compound	space group	system	functional	remark	result	experimental value
HfZrC2	R-3m	N substituting for C, 1 in 14	GGA-PBEsol	-	lattice parameter a 3.274 Å; c-axis lattice parameter 16.05 Å; ⟨d⟩ from the doped site to its 6 NNs 2.317 Å; volumetric strain based on volume per atom -0.442 %	-
AsNb₆P₅	#5	point defect Zr(Nb) (site 4 of 4), substituted fraction x = 1/30	r²SCAN+D3(BJ)	-	energy of substitution -0.34 eV	-
GdSb	#225	-	LDA	-	total magnetic moment per atom 3.48 μB/atom	-
Si4Ge3C	P-43m	-	GGA-PBE	-	mean density of states in a window of roughly ±0.4 eV centred on E_F 0.079 states/eV per atom	-
marcasite-type RuP2	Pnnm	(100) surface, 10.2 Å film	PBE+D2	-	work function φ 4.94 eV	-
FNZr(110) surface	#216	7.3 Å thick	GGA-PBEsol	-	surface energy σ 0.87 J/m^2	-
Mg₇S₈Zn	#65	point defect Bi(Mg) (site 1 of 4), substituted fraction x = 1/21	r²SCAN	-	lattice parameter a 7.397 Å; cell parameter along the b axis 10.47 Å; c-axis lattice parameter 7.398 Å; ⟨d⟩ from the doped site to its 6 NNs 2.724 Å; volumetric strain based on volume per atom 2.660 %	-
MoS₂Te₂W	#156	point defect As(Te) (site 1 of 4), substituted fraction x = 1/12	SevenNet-0+D3(BJ) (machine-learned potential)	-	energy of substitution 0.02 eV	-
AlInO₄Zn(112̄0) surface	#160	8.2 Å thick	r²SCAN	-	computed minimum direct band gap 2.306 eV	-
InGaTe2	Pm	neutral Te-on-In antisite (site 1 of 3), 24-atom cell	GGA-PBEsol	doubtful	mean density of states in a window of roughly ±0.4 eV centred on E_F 0.422 states/eV per atom	-
RbKAlGaH8	P2/m	-	GGA-PBEsol	-	volume 11.9 Å3/atom	-
Bi₂O₂S	#164	neutral point defect Biᵢ, relative to the pure elements, supercell of 30 atoms	PET-OMat-S (machine-learned potential)	-	formation energy 4.08 eV	-
KCo2In9	P6/mmm	Ni substituting for Co, 1 in 4	GGA-PBEsol	doubtful	energy of substitution -0.26 eV	-
BGaNP(112̄0) surface	#160	4.8 Å thick	GGA-PBE	-	IP 5.23 eV	-
CdSSeZn	#156	point defect Ga(Cd) (site 1 of 3), substituted fraction x = 1/9	LDA	doubtful	⟨d⟩ from the doped site to its 4 NNs 2.390 Å	-
AlO₃Sc	#161	-	GGA-PBEsol	doubtful	electron effective mass m* 2.64 mₑ	-
GeO₄Si	#20	-	revTPSS	-	computed E_g 4.63 eV	-
FeSbSe₃	#146	neutral point defect Sbᵢ, 30-atom simulation cell	GGA-PBEsol	-	maximum atomic displacement in the host lattice 0.681 Å	-
MgSb₂Si(010) surface	#33	13.5 Å thick	PBE+D3(BJ)	-	surface energy σ 0.56 J/m^2	-
Au₂LaSi₂	#139	point defect Sb(Si), biaxial ε_∥ = -1% on (001), doping level 1/10	r²SCAN	doubtful: it includes the strain energy of another functional's geometry	energy of substitution 0.53 eV	-
ZrGa2-type Al₂Ti(010) surface	-	12.1 Å thick	LDA	-	mean density of states in a window of roughly ±0.2 eV centred on E_F 0.461 states/eV per atom	-
InSSe₂Y	#160	atomically thin sheet, layer number N = 1	PBE+D3(BJ)	-	mean distance to the closest neighbouring atom 2.704 Å; vertical height h between the lowest and highest atoms 6.333 Å; lattice parameter a 4.001 Å	-
zincblende TeZn	-	point defect In(Zn), substituted fraction x = 1/16	PBE+D3	-	computed largest gap near E_F 0.817 eV; computed occupied-unoccupied gap 0.000 eV	undoped TeZn (F-43m): band gap 2.26 eV
Ag	Fm-3m	(111) surface, 21.1 Å film	GGA-PBEsol	-	surface energy σ 1.03 J/m^2	Ag (Fm-3m): mean surface energy 1.14 J/m² (crystal-vapor)
NZr	#194	point defect C(N), biaxial ε_∥ = +0.8% on (0001), doping level 1/18	LAK	-	mean density of states in a window of roughly ±0.4 eV centred on E_F 0.245 states/eV per atom	-
STeW	#164	atomically thin sheet, number of layers: 3	HSE06@PBE	doubtful	IP 5.17 eV	-
YIn3N4	Pm-3m	Se substituting for N (next to 4 In and 2 Y), 1 in 16	GGA-PBE	doubtful: the average over energy may be far from the value at the Fermi level itself, and can even change the other way	mean density of states in a window of roughly ±0.4 eV centred on E_F 0.051 states/eV per atom	-
BiSbSe₃	-	atomically thin sheet	PBE+D3(BJ)	doubtful	conduction band minimum below the vacuum level 5.24 eV	-
Al₃GaN₃P	#156	-	GGA-PBE	without LO-TO splitting	ω_max(Γ) 717 1/cm	-
RbAuS	Cmcm	-	PW91	doubtful: it includes the strain energy of another functional's geometry	heat of formation -0.78 eV atom⁻¹	-
rutile-type IrO₂(100) surface	-	11.4 Å thick	r²SCAN+D3(BJ)	-	surface energy σ 2.65 J/m^2	-
HfO₄Zr	#4	neutral point defect Oᵢ, 24-atom simulation cell	GGA-PBE	-	maximum atomic displacement in the host lattice 0.670 Å	-